DFT results

crystal; symmetry; system; method; remark; result; lab value
C₉H₁₀N₂; P2₁; -; r2SCAN+D3(BJ); -; conduction-band effective mass 1.36 m_e; -
In₂Zn₂O₅; P3̄m1; -; TASK; -; conduction-band effective mass 0.27 m_e; -
TiCrNi₆; Pmm2; -; HSE06 hybrid DFT; -; "density of states N(E) averaged over approximately E_F ± 0.4 eV 0.309 states/eV per atom; spin polarisation near the Fermi level -2.92 %; maximum site-projected spin moment 3.146 μB"; -
6H-ZnS; P63mc; -; MACE-MPA-0 (machine-learned potential); -; mean atomic volume 20.2 Å^3/atom; ZnS (10-layer polytype, P63mc): volume = 19.76 Å³/atom (diffraction)
HfZr3Sb2P2; P3m1; -1% biaxial strain in the (10-10) plane; PET-OMAD-S (machine-learned potential); -; "ΔE vs. the undeformed cell 2.610 meV/atom; half-trace of the in-plane stress tensor (compression negative) -2.024 GPa"; -
Sn₃Ge₅Se₈; Cm; -; r2SCAN meta-GGA; doubtful: it includes the strain energy of another functional's geometry; ΔE_f -0.23 eV/atom; -
SrPbSn2O6; I-42m; +3% biaxial strain in the (100) plane, other dimensions held; WC; -; harmonic mean of the directional hole effective masses 1.393 m_e; -
Mn2Fe3Sn3; Pmmm; on the lattice of Mn2Fe3Ga3; DFT (PBEsol); -; computed electronic band gap 0.00 eV; -
TiZr₃SiGe; P6̄m2; -; MACE-MPA-0 (machine-learned potential); -; "isotropic shear modulus μ (Hill approximation) 54.01 GPa; Young's modulus E in the Hill approximation 142.7 GPa; second-order elastic constant C11 206.3 GPa; second-order elastic constant C12 129.1 GPa; second-order elastic constant C13 71.45 GPa; second-order elastic constant C33 237.8 GPa"; -
La₄Ir₃Si; Pmm2; pressure: 3 GPa; r2SCAN meta-GGA; -; "unit cell dimension a 4.176 angstrom; length of lattice vector b 4.241 angstrom; cell length c 10.77 angstrom; density 10.10 g/cm^3; ⟨d_NN⟩ 2.801 angstrom; mean distance between the silicon site and the 2 closest atoms 2.486 angstrom"; -
Ag₇Cu; Pmmm; -; EAM (force field); -; minimum optical phonon frequency ω_min at the Γ point (imaginary modes negative) 61.34 1/cm; -
BaTiSe3; I4/mcm; -; DFT (PBEsol); -; mean atomic volume 24.7 Å^3/atom; -
In₂Zr₂Se₃S₃; Pm; -; HSE06 hybrid DFT; -; mean atomic volume 24.6 Å^3/atom; -
GeSe2; I-42d; -; r2SCAN meta-GGA; -; conduction-band effective mass 0.66 m_e; -
NaMnAs; P4/nmm; -; DFT-LDA; not the ground state; "density of states N(E) averaged over approximately E_F ± 0.2 eV 0.601 states/eV per atom; spin polarisation near the Fermi level 3.32 %; maximum site-projected spin moment 1.740 μB"; ordered moment = 4.01 μB (for Mn, at 14 K, by neutron diffraction)
AgRhSe₂; R3̄m; -; v2-sregTM; -; "density of states N(E) averaged over approximately E_F ± 0.2 eV 0.183 states/eV per atom; average Fermi velocity 2.259 10⁵ m/s"; -
URhGa; P-62m; -; PET-OMat-S (machine-learned potential); -; ΔE_f -0.53 eV/atom; -
Zn4Ag3; I4/mmm; -; DFT (PBEsol); -; mean atomic volume 15.0 Å^3/atom; -
Mn₃HgS₄; Pmm2; -; PET-OMat-S (machine-learned potential); not the ground state; mean atomic volume 23.4 Å^3/atom; -
Cs₃RbS₂; P4̄m2; -; B3PW91; -; computed electronic band gap 3.24 eV; -
Ti₂SiGe; C2/m; -; r2SCAN meta-GGA; -; density of states N(E) averaged over approximately E_F ± 0.2 eV 0.516 states/eV per atom; -
Ta₄AlGe; I422; -; r2SCAN+SOC; -; mean atomic volume 16.8 Å^3/atom; -
Sc₃NiZn₂; P3̄m1; -; SCAN; -; density of states N(E) averaged over approximately E_F ± 0.2 eV 0.636 states/eV per atom; -
CoPt₄Zn; P4/mmm; -; vdW-DF2; -; "density of states N(E) averaged over approximately E_F ± 0.2 eV 0.718 states/eV per atom; spin polarisation near the Fermi level -39.84 %; maximum site-projected spin moment 1.900 μB"; -